Calculations on the (110) surface of TlCu2Se2S [Cmc21] with DFT (r2SCAN) yield a surface energy of 0.4 J/m2. Calculations on Mg5VO6 [P2/m] with r²SCAN+U yield a volume of 9 Å³/atom. Calculations on rhombohedral Fe₇Th₂ [R3̄m, #166] with DFT (r2SCAN) yield a volume of 16 Å³/atom. In the lab, Fe7Th2 (P63/mmc) shows a volume of 16.08 Å³/atom (diffraction). Calculations on orthorhombic dipotassium monofluorophosphate (K₂PO₃F) [Pnma, #62] with hybrid DFT (HSE06) yield a theoretical least direct gap of 6.41 eV. Calculations on orthorhombic Ti₂HfN₂ [Immm, #71] with DFT (r2SCAN) yield a formation energy of -1.7 eV/atom. Calculations on CsCl-type ReTi with DFT (PBEsol) yield a volume of 15 Å³/atom. Experimentally, it has a volume of 15.16 Å³/atom (diffraction). Calculations on orthorhombic indium sesquioxide (In₂O₃) [Ima2, #46] with hybrid DFT (HSE06) yield a volume of 13 Å³/atom. Experiment gives In2O3 (R-3c) a volume of 12.61 Å³/atom (diffraction). With DFT (r2SCAN), we obtain for a (310) slab of cubic copper thiochromite (CuCr₂S₄) [Fd3̄m, #227] a surface energy of 0.9 J/m2.